Computed values

Formula  Space group  System  measured  Method  Remark  Result
PdNi5Te6Se2  R3m  at 1 GPa  -  r2SCAN  -  atomic volume 20.9 Å3/atom
BaPdSn3  I4mm  -  -  SevenNet-l3i5 (machine-learned potential)  -  atomic volume 28.1 Å3/atom
C12H12N2Te2  P-1  pressure: 4 GPa  -  TASK  -  mh* (harmonic average over directions) 0.841 m_0
MgHg2S3  Cm  Cm order  -  LAK  doubtful: it includes the strain energy of another functional's geometry  total-energy difference E − E(ordered Cc) 4.486 meV/atom
Mg3HfTi2Ag6  Cmmm  -  -  MS-PBEl  -  net magnetization 0.26 Bohr magnetons per atom
Mg2GaN  R-3m  -  -  r2SCAN  -  mass density 3.544 g/cm^3; mean nearest-neighbour distance 2.357 Å; unit-cell edge length a 3.149 Å; lattice parameter c 21.66 Å; mean distance d_avg of the 12 nearest atoms from the Ga site 3.150 Å
Na2O  P63mc  -  -  CAM-B3LYP  doubtful: the k-mesh, or the interpolation on it, may be too coarse  computed band-gap energy 6.79 eV
CoTi2O4  Fd-3m  -  -  LDA  -  net magnetization 0.23 Bohr magnetons per atom
Mg2NiGa3  R-3m  -  -  PBEsol+DMFT  -  computed band-gap energy 0.00 eV
Ba2BiTaO6  Pmm2  uniaxial [010] strain of -3%  -  PBEsol  doubtful  average electron effective mass 1.22 m_0
SrPbHf2O6  Imm2  -0.75% isotropic strain within the (100) plane  -  HSE06  -  unit-cell edge length a 5.816 Å; cell parameter along the b axis 8.060 Å; lattice parameter c 5.770 Å; mass density 9.182 g/cm^3; mean nearest-neighbour distance 2.156 Å; shortest O–neighbor distance in the first coordination shell 2.054 Å
Sr3LiPd3  Cmcm  shear strain of +3.6% between the [010] and [100] directions  -  PBEsol  -  density of states within about 0.4 eV of the Fermi energy 0.421 states/eV per atom; elastic strain energy 2.343 meV/atom; shear stress component 0.851 GPa
MgZrRuRh  P-43m  -  -  PET-MAD-S 1.6 (machine-learned potential)  -  B0 134 GPa
MgWO4  I41/a  -  -  PBEsol  doubtful  mh* (harmonic average over directions) 1.801 m_0
C6H4S4  P21/c  -  -  rVV10  -  mh* (harmonic average over directions) 2.044 m_0
B2 MnNi  Pm-3m  -  volume 13.23 Å³/atom (diffraction)  PET-OMat-S (machine-learned potential)  -  atomic volume 12.4 Å3/atom